| Crystal | Symmetry | Method | Cell volume per atom [Å^3/atom] | experimental value |
|---|---|---|---|---|
| rhombohedral Nb₄MgN₃ | R3̄m | r²SCAN | 13 | - |
| tetragonal Zn₄SiP₄ | P4̄m2 | r²SCAN | 18 | - |
| tetragonal Ga₂In₄BeF₈ | I4̄m2 | r2SCAN+rVV10 | 19 | - |
| tetragonal Ge₂SiAs₄ | I4̄ | r²SCAN | 23 | - |
| orthorhombic NiMoHfB₂ | Imm2 | r²SCAN | 11 | - |
| cubic Ni₂Ti₄O | Fd3̄m | r²SCAN | 13 | volume = 12.98 Å³/atom (diffraction) |
| monoclinic Ni₂CoThY₃KC₉ | Pc | r²SCAN | 14 | - |
| Ca3CdZr2Ti2O12 | P42 | r²SCAN | 12 | - |